First-principles data

HSE06 predicts that cubic RhSb₃ (Im3̄) has an isotropic modulus of rigidity of 63.6 GPa, a polycrystalline elastic modulus E of 158 GPa, a Poisson's ratio of a randomly oriented polycrystal of 0.242, a stiffness matrix element C11 of 204 GPa, a stiffness matrix element C12 of 51.1 GPa and a stiffness matrix element C13 of 51.1 GPa.
LDA gives cubic PrRu₄P₁₂ (Im3̄) (remark: 4f moments left out) a net magnetization of 0.0 μ_B/atom.
r2SCAN gives orthorhombic Fe₄O₅ (Cmcm) an E_f of -1.5 eV atom⁻¹.
r2SCANh predicts that HgSb4S8 (C2/c) (on the r2SCAN+rVV10 structure) has a calculated VBM–CBM gap of 1.8 eV. When HgSb4S8 (C2/c) is measured, the band gap is 1.68 eV.
r2SCAN predicts that perovskite BaZrS₃ (Pnma) has a calculated smallest valence-to-conduction band separation at the same k-point of 1.36 eV. In the lab, it shows a band gap of 1.85 eV (distorted perovskite, ceramic, optical measurement).
vdW-DF-cx gives orthorhombic TmAu₃ (Pmmn) an E_f of -0.8 eV atom⁻¹.
r2SCAN+D3 gives LiClO4 (Pnma) a V/N of 11 Å^3/atom. Experimentally, it has a volume of 11.91 Å³/atom (173 K, diffraction).
r2SCAN with spin-orbit coupling, by independent particles and with the shift to HSE06's gap, at 589 nm predicts that rock-salt BaSe (lattice parameters and atomic positions from r2SCAN+rVV10) has an index of refraction of 2.31 and a birefringence Δn of 0.000. Experiment gives BaSe (Fm-3m) a refractive index of 2.268 (cubic, at 589 nm, 298 K).
BLYP gives hexagonal CeCo₃B₂ (P6/mmm) a unit-cell parameter a of 5.119 Å and a c-axis length of 3.059 Å. When it is measured, a = 5.058 Å (298 K).
LDA gives O'3-NaNiO2 (C2/m) an isotropic modulus of rigidity of 75.1 GPa, a polycrystalline elastic modulus E of 191 GPa, a Poisson's ratio of a randomly oriented polycrystal of 0.272, a stiffness matrix element C11 of 204 GPa, a stiffness matrix element C12 of 108 GPa and a stiffness matrix element C13 of 77.1 GPa.
vdW-DF3-opt2 gives monoclinic BaGa₄Se₇ (Pc) a calculated smallest valence-to-conduction band separation at the same k-point of 1.45 eV. Experiment gives BaGa4Se7 (Pc) a band gap of 2.91 eV (80 K).
B3LYP predicts that rhombohedral LaAlO₃ has a V/N of 11 Å^3/atom. Experiment gives LaAlO3 (R-3c) a volume of 11.05 Å³/atom (diffraction).
HISS predicts that LiSrBO3 (P21/c) (on the r2SCAN structure) has a calculated VBM–CBM gap of 7.2 eV. In experiments on LiSrBO3 (P21/c), the optical gap is 5.81 eV (powder, Gd-doped phosphor study, sol-gel, diffuse reflectance).
revPBE+D3 gives K2NiF4-type Sr₂RuO₄ a unit-cell parameter a of 3.857 Å and a c-axis length of 12.807 Å. Experiment gives it a = 3.871, c = 12.74 Å (K2NiF4 type, 295 K).
HSE06+D3 gives cubic HfMo₂ (Fd3̄m) a unit-cell parameter a of 7.432 Å. Experiment gives it a = 7.545 Å (diffraction).
PBEsol predicts that zinc-blende CuCl (F-43m) has a V/N of 19 Å^3/atom. Experiment gives it a volume of 19.90 Å³/atom (diffraction).
PBE0 gives monoclinic Na₂CdSnS₄ (C2) a calculated VBM–CBM gap of 3.8 eV.
r2SCAN-L gives hcp Zn (P63/mmc) a unit-cell parameter a of 2.581 Å and a c-axis length of 5.277 Å. In the lab, it shows a = 2.665, c = 4.947 Å (293 K).
HSEsol predicts that orthorhombic Cs₂HgSe₂ (Pbam) has a calculated smallest valence-to-conduction band separation at the same k-point of 2.84 eV. Experiment gives Cs2HgSe2 (Pbam) a band gap of 2.9 eV (powder, diffuse reflectance).
HSE06+D3 predicts that wurtzite AlN (P6₃mc) has a calculated smallest valence-to-conduction band separation at the same k-point of 5.83 eV. Measurements on it find a band gap of 6.2 eV (2H, 300 K).
BEEF-vdW predicts that rock-salt AgBr (Fm-3m) has a V/N of 26 Å^3/atom. In the lab, it shows a volume of 24.07 Å³/atom (diffraction).
r2SCAN gives monoclinic Rb₄Ge(P₂S₆)₂ (C2/c) a cohesive energy of 3.46 eV atom⁻¹.
revPBE gives demicheleite-(I) (BiSI) (Pnma) (remark: it relaxed far from the starting structure) a unit-cell parameter a of 11.638 Å, a b-axis length of 4.324 Å and a c-axis length of 12.546 Å. In experiments on it, a = 8.46, b = 4.14, c = 10.15 Å (diffraction, on the paper's own axes).
OFR2 predicts that kesterite Cu₂ZnGeSe₄ has a unit-cell parameter a of 5.559 Å and a c-axis length of 11.045 Å. Experiment gives it a = 5.608, c = 11.037 Å.
G0W0 from HSE06 gives cubic perovskite CsCaCl3 (Pm-3m) (on the r2SCAN+rVV10 structure) a calculated VBM–CBM gap of 8.8 eV.
rev-vdW-DF2 gives cubic Na₂MoO₄ an E_f of -2.2 eV atom⁻¹. In the lab, Na2MoO4 (Fd-3m) shows a formation enthalpy of -2.173 eV/atom (298.15 K, solution calorimetry).
HSE06 predicts that monoclinic Li₂In₂SiSe₆ (Cc) has a calculated smallest valence-to-conduction band separation at the same k-point of 2.50 eV. When it is measured, the band gap is 2.54 eV (powder).
r2SCAN0 predicts that CsLu7S11 (Cmce) has an E_f of -2.4 eV atom⁻¹.
vdW-DF3-opt2 predicts that monoclinic KB₃O₅ (P2₁/c) has a unit-cell parameter a of 9.233 Å, a b-axis length of 6.654 Å, a c-axis length of 21.039 Å and a lattice parameter β of 94.71 °.
vdW-DF3-opt2 predicts that hexagonal CrH (P6₃/mmc) has a net magnetization of 0.0 μ_B/atom.
HSEsol gives monazite-type EuPO₄ an isotropic modulus of rigidity of 65.7 GPa, a polycrystalline elastic modulus E of 169 GPa, a Poisson's ratio of a randomly oriented polycrystal of 0.288, a stiffness matrix element C11 of 268 GPa, a stiffness matrix element C12 of 74.9 GPa and a stiffness matrix element C13 of 84.9 GPa. Measurements on it find a shear modulus of 62 GPa (polycrystal) and a Young's modulus of 162 GPa (monazite).
HSE06 predicts that double perovskite Cs₂TlAgBr₆ has a unit-cell parameter a of 11.183 Å. Experiment gives it a = 11.08 Å.